Computed values

formula	symmetry	case	experimental value	theory	remark	result
Zn6Ag6Sr	C2/m	neutral Zn-on-Ag antisite (ZnAg) (site 2 of 3), supercell size: 26 atoms	-	AM05	-	density of states N(E) averaged over approximately EF ± 0.4 eV 0.311 states/eV per atom
SiO2	P212121	Pt substituting for Si (site 1 of 2), 6.25% Pt	-	DFT (r2SCAN)	-	net spin magnetisation per cell 2 μB; maximum spin magnetic moment on a single atom 0.791 μB
beta-YPS	-	vanadium incorporated on the Si sublattice, 1/6 substitution	-	hybrid DFT (HSE06)	-	theoretical largest energy gap near the Fermi level 2.992 eV; theoretical occupied-unoccupied gap 2.992 eV; net spin magnetisation per cell 1 μB; maximum spin magnetic moment on a single atom 0.780 μB
ScAg2In	Fm-3m	Au substituting for Ag, 1 in 16	-	DFT (PBEsol)	-	density of states N(E) averaged over approximately EF ± 0.4 eV 0.391 states/eV per atom
CaMgNbN3	C2	-	-	DFT (r2SCAN)	-	heat of formation -1.29 eV/atom
Heusler InAu2Gd (110) surface	-	d_slab = 9.8 Å	-	hybrid DFT (HSE06)	doubtful: it includes the strain energy of another functional's geometry	surface energy σ 0.99 J m⁻²
AlLaSi2 (11-20) surface	P-3m1	d_slab = 6.2 Å	-	DFT (r2SCAN)	-	surface energy σ 0.96 J m⁻²
Ga5P3As2 (010) surface	Cm	d_slab = 3.9 Å	bulk GaAs0.4P0.6 (alloy, F-43m): band gap = 2.1 eV (300 K)	hybrid DFT (HSE06)	-	theoretical bandgap energy 2.46 eV